r2SCAN predicts that orthorhombic PbSnSeS (Pmm2, No. 25) (+3% biaxial strain in the (100) plane, other dimensions held) has a strain energy Es of 13.49 meV/atom and a mean in-plane normal stress in the tension-positive convention of 2.330 GPa.
PBEsol gives Y2IrSi2 (P4/mbm) a density of states within about 0.2 eV of the Fermi energy of 0.495 states/eV per atom.
r2SCAN+SOC predicts that rhombohedral thallium gallium aluminum nitride Tl₂Ga₂AlN₅ (R3m, No. 160) has a heat of formation of -0.09 eV per atom.
LDA gives trigonal hafnium zirconium titanium nitride HfZrTiN₃ (P3m1, No. 156) (remark: doubtful: it includes the strain energy of another functional's geometry) a heat of formation of -2.15 eV per atom.
LDA gives orthorhombic ordered Al₀.₅Ga₀.₅O (Imm2, No. 44) an atomic volume of 12.8 Å3/atom.
r2SCAN predicts that wurtzite GaP (P63mc) (at 1 GPa) has a lattice constant a of 3.828 Å, a cell parameter along the c axis of 6.314 Å, a crystal density of 4.174 g cm⁻³, a mean distance to the closest neighbouring atom of 2.349 Å, a minimum first-shell coordination distance d_min of Ga of 2.349 Å and a longest Ga bond length in the first coordination shell of 2.360 Å. As measured, GaP (P63mc) has a = 3.842, c = 6.335 Å (nanostructure, synchrotron X-ray diffraction). As measured, GaP (zincblende, F-43m) at ambient pressure has a density of 4.13 g/cm³ (300 K).
r2SCAN predicts that LaMn2Ge2N (Cmmm) (-2% biaxial strain in the (001) plane) has a total magnetic moment per atom of 0.00 Bohr magnetons per atom.
r2SCAN gives orthorhombic intermetallic VPt₅ (Cmmm, No. 65) a crystal density of 19.02 g cm⁻³, a mean distance to the closest neighbouring atom of 2.711 Å, a lattice constant a of 3.863 Å, a b-axis length of 11.81 Å, a cell parameter along the c axis of 3.928 Å and an average distance from the V site to its 12 nearest neighbors of 2.736 Å.